DFT results

Q: What does PET-OMat-S (machine-learned potential) give for Pd3Te2 (space group No. 63)?
A: The atomic volume is 20 Å3/atom.

Q: What does r2SCAN give for CoNi2Zn (space group P4mm)?
A: The magnetic moment per atom is 0.7 μB per atom.

Q: What does r²SCAN-L give for NaIF (space group No. 139)?
A: The me* is 0.62 mₑ.

Task: estimate the WC result for SnGePb4 (space group No. 8).
Answer: N(E) within ~0.2 eV of EF 0.227 states/eV per atom

Q: What does rMS-RPBEl give for In2Au4SbBi (space group No. 66) (remark: doubtful: it includes the strain energy of another functional's geometry)?
A: The ΔE relative to the Fmmm configuration is 10.62 meV atom⁻¹.

Task: estimate the r²SCAN+rVV10 result for Sc6Sn3Te11Se (space group No. 8).
Answer: atomic volume 31 Å3/atom

Experiment gives unstrained S (R-3) a volume of 24.10 Å³/atom (diffraction).
Q: What does rev-vdW-DF2 give for rhombohedral S (space group No. 148) ((0001)-plane biaxial strain: +2.25%)?
A: The atomic volume is 23 Å3/atom.

Task: estimate the PBEsol result for SnZnAgNaS4 (space group No. 82).
Answer: atomic volume 23 Å3/atom

Task: estimate the PBEsol result for Co5V4Mg (space group No. 123).
Answer: atomic volume 12 Å3/atom

Task: estimate the r2SCAN result for a 2D sheet of PtSn2S6.
Answer: VBM depth below vacuum 6.7 eV

Measurements on HgTe (zincblende, F-43m) find a density of 8.12 g/cm³ (calculated from unit cell).
Task: estimate the rev-vdW-DF2 result for HgTe (space group No. 164).
Answer: density ρ 7.935 g/cm³, average nearest-neighbor distance 2.848 angstrom, a-axis lattice constant 4.660 angstrom and mean Hg-site bond distance (CN = 7) 3.184 angstrom

Q: What does LDA give for WIrCoCu (space group F-43m) (at 6 GPa)?
A: The N(E) within ~0.2 eV of EF is 0.755 states/eV per atom, the avg. Fermi velocity vF is 2.453 10⁵ m/s, the DOS spin polarization near EF is 18.85 % and the maximum spin magnetic moment on a single atom is 0.758 Bohr magnetons.

Task: estimate the r²SCAN+SOC result for SrZnBiF (space group P4/nmm) (+0.5% biaxial strain in the (001) plane).
Answer: energy difference ΔE with respect to the unstrained lattice 0.297 meV atom⁻¹ and average of the two in-plane principal stresses (tension taken as positive) 0.414 GPa

Task: estimate the AM05 result for AlHf2NbO8 (space group I-4m2) (-1.6% biaxial strain in the (001) plane).
Answer: energy difference ΔE with respect to the unstrained lattice 7.819 meV atom⁻¹ and average of the two in-plane principal stresses (tension taken as positive) -6.144 GPa

Task: estimate the PBEsol result for Cd3STe2 (space group No. 44).
Answer: atomic volume 31 Å3/atom

Q: What does rigid-ion Morse (force field) give for Zr2SrBaO6 (space group No. 25) (remark: doubtful; without LO-TO splitting)?
A: The highest phonon wavenumber at q = 0 (without LO–TO splitting) is 871 1/cm.